According to HSE06, In4Ga3As2Sb5 [P1] has a density of electronic states g(E) within roughly 0.4 eV on either side of the Fermi level of 0.441 states/eV per atom.

According to PET-OMat-S (machine-learned potential), FeNi4Pt4 [I4/mmm] has an elastic stiffness coefficient c44 of 120.4 GPa, a highest Gamma-point phonon wavenumber of the calculated cell of 255.7 1/cm, an energy relative to the composition-weighted average of Fe5Pt4 and Ni5Pt4 in their I4/mmm forms of -56.50 meV/atom, a VRH Poisson's ratio of 0.303, a polycrystalline longitudinal sound velocity of 4.589 km/s and a polycrystalline transverse sound velocity of 2.438 km/s.

According to LDA, MoSn2 [I4/mcm] has a density of electronic states g(E) within roughly 0.4 eV on either side of the Fermi level of 0.444 states/eV per atom.

According to optB88-vdW, a neutral Si vacancy (next to 3 C and 1 Ge) in Si3C2Ge [C222] (24-atom cell, from the pure elements) (remark: doubtful: it includes the strain energy of another functional's geometry) has a formation energy E_f of 0.56 eV.

According to PBEsol, TiTaIr2 [P4/mmm] has a density of electronic states g(E) within roughly 0.4 eV on either side of the Fermi level of 0.650 states/eV per atom.

At the r2SCAN level, substitutional Ni on the Pt site (14-fold site) in Mg4Pt3 [R-3m] (1 in 12) shows a substitution energy E_sub of 1.54 eV.

At the r2SCAN level, Sr3Ir2Ga4 (010) [C2/m] (6.7 Å film) shows a calculated bandgap energy of 0.00 eV.

At the r2SCAN level, Sc4InGeC2 [P-6m2] shows a calculated bandgap energy of 0.00 eV.

According to HISS, a (110)-oriented slab of LaCoPdP2 (about 8 Å thick ({100} on the underlying tetragonal axes), with Ru for the outermost Co) has a work function Φ of 4.03 eV.

According to HSE06, Co3Ag (11-20) [P-6m2] (3.9 Å film) (remark: doubtful: it includes the strain energy of another functional's geometry) has a surface energy σ of 1.18 J/m².

At the HSE06 level, the (110) surface of HfNb2CN2 [I4mm] (11.1 Å film) shows a density of electronic states g(E) within roughly 0.2 eV on either side of the Fermi level of 0.196 states/eV per atom.

According to HSE06, the (001) surface of BaMgO2 [Pnma] (6.0 Å film) has a calculated bandgap energy of 3.96 eV.

According to HSE06+D3, a sheet of In2S3 [Cmc21] (1 layer) has an ionisation energy of 7.42 eV.

According to PBEsol, substitutional Sc on the Sr site in SrO2 [Cmcm] (1 in 16) has a net magnetic moment of the simulation cell (spin only) of 1 μB and a maximum site-projected spin moment of 0.602 μB.

According to PBEsol, a (100)-oriented slab of Rb2NiH4 (about 9 Å thick (on the ordered crystal's own axes), with Cl for the outermost H) has a conduction band minimum below the vacuum level of 3.89 eV.

According to RS-DDH, PbTi3O7 [P21/m] has a calculated largest gap near EF of 3.463 eV and a calculated energy separation between the highest filled and lowest empty states of 3.463 eV.

At the r2SCAN+rVV10 level, the neutral Te vacancy (next to 2 Hf and 1 Zr) in ordered Hf0.5Zr0.5Se1.5Te0.5 [Pm] (24-atom cell, from the pure elements) (remark: doubtful: it includes the strain energy of another functional's geometry) shows a formation energy E_f of 3.06 eV.

At the PET-OMat-S (machine-learned potential) level, A15 V3Si [Pm-3n] (remark: doubtful: the cell is unstable against strain in DFT) shows a compression modulus of 173 GPa. Measurements on it find a bulk modulus of 171 GPa (300 K).

According to r2SCAN, a (110)-oriented slab of RuCo2Al (about 8 Å thick, with Ga for the outermost Al) has a work function Φ of 4.84 eV.

At the LDA level, Ni3S2 (0001) [R32] (4.7 Å film) shows a work function Φ of 5.60 eV.

According to r2SCAN, Ti2FePt [P4/mmm] has a volume of 14.1 A^3/atom.

According to r2SCAN+SOC, substitutional In on the Al site (5-fold site) in La2CuGa4Al3 [C222] (1 in 9) has a substitution energy E_sub of 0.32 eV.

At the HSE06 level, the (101) surface of In2AlTe4 [I-42m] (5.7 Å film) shows a density of electronic states g(E) within roughly 0.2 eV on either side of the Fermi level of 0.536 states/eV per atom.

At the LDA level, CuAl4 [R-3m] shows a calculated bandgap energy of 0.00 eV.

According to HSE06, the (001) surface of CuIn2Sb2 [P21/c] (8.4 Å film) has a work function Φ of 4.12 eV.

According to r2SCAN, a (110)-oriented slab of SrLaAgIn (about 8 Å thick, with Al for the outermost In) has a density of electronic states g(E) within roughly 0.2 eV on either side of the Fermi level of 0.761 states/eV per atom.

According to HSE06, Pt5In2 [Cccm] has a density of electronic states g(E) within roughly 0.4 eV on either side of the Fermi level of 0.346 states/eV per atom.

According to r2SCAN, substitutional P on the Sn site (site 1 of 2) in CsRbMgSn [Amm2] (1 in 8) (remark: doubtful) has a substitution energy E_sub of -0.41 eV.

At the PBEsol level, substitutional P on the N site (site 1 of 2) in In3N2As [P3m1] (1 in 8) shows a density of electronic states g(E) within roughly 0.4 eV on either side of the Fermi level of 0.151 states/eV per atom.

According to r2SCAN+SOC, Ta substituting for Nb (12-fold site) in Nb2B3 [C2/c] (1 in 20) has a density of electronic states g(E) within roughly 0.4 eV on either side of the Fermi level of 0.274 states/eV per atom.

According to PBEsol+DMFT, the (010) surface of HfNiP [Pnma] (7.3 Å film) has a largest local d moment surviving at long times in the paramagnet of 0.049 μB, a largest instantaneous d-electron local moment of 0.996 μB and a QP mass enhancement of 1.085.

At the HSE06 level, ordered TiPtSe0.5S1.5Te2 [P1] shows a calculated bandgap energy of 0.00 eV.